When Ca2HgTl [Amm2] is calculated with r2SCAN, the root-mean-square Fermi velocity is 5.56 10⁵ m/s, the plasma frequency along a is 2.87 eV, the plasma frequency along b is 5.25 eV and the plasma frequency along c is 1.93 eV. We ran r2SCAN on orthorhombic MgAlON [Pca21] and found that its electronic permittivity by r2SCAN is 3.49. We ran r²SCAN+rVV10 on orthorhombic Rh2SnSb [Pmc21] and found that its volume is 18 Å³ per atom. When the (2-1-12) surface plane of trigonal GaSiO3 [P-31m] is calculated with r2SCAN, the surface energy is 1.3 J/m². When orthorhombic MgVO3 [Cmcm] is calculated with r2SCAN, the density is 2.95 g/cm³, the energy above competing phases is -1 meV/atom and the cohesive energy is 5.80 eV/atom. We ran PBEsol on TiGaSi [Cmcm] and found that its density is 5.49 g/cm³, its energy above competing phases is 24 meV/atom and its states at Fermi level is 0.53 per eV per atom. When trigonal CoPtAsO6 [P-31c] is calculated with r²SCAN+U (remark: the magnetic order is undecided), the net moment is 0.4 μB per atom. When YZrPt6 [Fm-3m] is calculated with r2SCAN, the bulk modulus is 214 GPa. When tetragonal Fe2B [I4/mcm] is calculated with G0W0 from PBEsol, the lifetime of electrons at 2 eV by G0W0 from PBEsol is 2.7 fs, the inelastic mean free path of electrons at 2 eV by G0W0 from PBEsol is 0.7 nm, the inelastic mean free path of electrons at 5 eV by G0W0 from PBEsol is 0.8 nm, the lifetime of holes at 2 eV by G0W0 from PBEsol is 3.0 fs, the inelastic mean free path of holes at 2 eV by G0W0 from PBEsol is 0.6 nm and the ratio of majority to minority electrons' paths at 2 eV by G0W0 from PBEsol is 5.8. We ran r2SCAN on monoclinic CaFeTeO6 [C2] and found that its energy of formation is -1.8 eV per atom. We ran r²SCAN+rVV10 on the (103) surface plane of tetragonal CaY2O2 [I4/mmm] and found that its work function is 3.0 eV. We ran HSE06 on monoclinic Li3La7Fe2O16 [Cm] and found that its calculated band gap is 3.3 eV. When orthorhombic CaPdIn [Pnma] is calculated with r2SCAN, the bulk modulus is 68 GPa. We ran r²SCAN+rVV10 on the (31-2) surface plane of monoclinic Ba3Bi2NbO9 [C2/m] and found that its surface energy is 0.8 J/m². We ran r²SCAN+rVV10 on rhombohedral Li3Cd8 [R-3m] and found that its density is 7.29 g/cm³, its energy above competing phases is 13 meV/atom, its cohesive energy is 1.58 eV/atom and its states at Fermi level is 0.24 per eV per atom. We ran phonons alone in r²SCAN, at 300 K on hexagonal Ca2PdGe3 [P6/mmm] and found that its mean free path of electrons at 300 K in r2SCAN, with any correction for spin-orbit coupling is 11.5 nm and its phonon-limited resistivity at 300 K is 30.43 μΩ cm. When monoclinic Mg2HgTe3 [Cc] is calculated with derived from AMSET without the carriers' screening of phonons (r²SCAN's bands fitted to HSE06's, with spin-orbit coupling), and from the phonons' Boltzmann equation (r²SCAN+rVV10), the peak figure of merit with electrons at 600 K for the lattice scaled from 300 K is 0.293. Experimentally, Ag2In2GeS6 (Cc) has a band gap of 2.3 eV (monoclinic). We ran HSE06 on monoclinic Ag2In2GeS6 [Cc] and found that its calculated band gap is 2.0 eV. When orthorhombic BiGaO3 [Pcca] is calculated with r2SCAN, the electronic permittivity by r2SCAN is 4.77. When monoclinic K3GdI6 [C2] is calculated with r²SCAN+rVV10, an upper bound, the depth of the polar well is 1.5 meV per atom and the barrier to reversing the polarisation is 61.4 meV per atom. When Na3OI [Pm-3m] is calculated with HSE06, the calculated least direct gap is 3.47 eV. We ran r²SCAN, quasi-harmonic to first order on trigonal Hf2ZrC3 [P-3m1] and found that its mean linear thermal expansion at 300 K by r2SCAN is 5.7 10⁻⁶/K, its mean linear thermal expansion from 300 to 1000 K by r2SCAN is 6.8 10⁻⁶/K, its mean Grüneisen parameter at 300 K by r2SCAN is 1.64 and its thermal pressure coefficient at 300 K by r2SCAN is 4.04 MPa/K. When monoclinic YBiO4 [P21/c] is calculated with HSE06, the calculated least direct gap is 2.25 eV. We ran TASK on defect chalcopyrite ZnAl2Te4 and found that its calculated excess of the least direct gap over the band gap in TASK is 0.08 eV. When trigonal SiAs4Te7 [P-3m1] is calculated with r²SCAN+D4, the density is 6.14 g/cm³. We ran r²SCAN+U on the (10-17) surface plane of rhombohedral NaNi2IO6 [R3] (remark: may be polar) and found that its surface energy is 1.0 J/m². When RhPSe [P213] is calculated with the Bethe-Salpeter equation for an X-ray absorption spectrum (on r²SCAN's bands), the cross-section at the first peak of the P K edge by the Bethe-Salpeter equation is 0.55 Mb. We ran r2SCAN on cubic Y12MgNi6 [Im-3] and found that its bulk modulus is 50 GPa. We ran LDA on rhombohedral Bi4Te2Se [R-3m] and found that its shear modulus is 25 GPa and its Young's modulus is 64 GPa. When α-quartz SiO2 [P3221] is calculated with a photodiode's simulation (drift-diffusion, with HSE06's gap and AMSET on r²SCAN's bands) (remark: for evenly absorbed light, since the calculation absorbs none), the saturation current density is 149.7 A/cm². When monoclinic Cu5Sn2Te7 [C2] is calculated with r2SCAN, the volume is 28 Å³ per atom. In the lab, Cu2ZnGeS4 (I-4) shows a refractive index of 2.65 (at 886 nm, variable-angle spectroscopic ellipsometry). We ran an independent-particle absorption spectrum (r²SCAN+rVV10, shifted to HSE06's gap) on wurtzite-stannite Cu2ZnGeS4 [Pmn21] and found that its calculated height of the onset of absorption above the band gap is 0.17 eV, its birefringence at 589 nm is 0.278 and its refractive index at 589 nm is 2.96.